Experimentally, unstrained Ti6O (P-31c) has a volume of 15.49 Å³/atom (diffraction). At the PBEsol level, Ti6O in P-31c, No. 163 (+1% biaxial strain in the (0001) plane) shows a mean atomic volume of 15 Å³ per atom.

According to rVV10, AuSnBi in R-3m, No. 166 has a bulk modulus K of 40 GPa.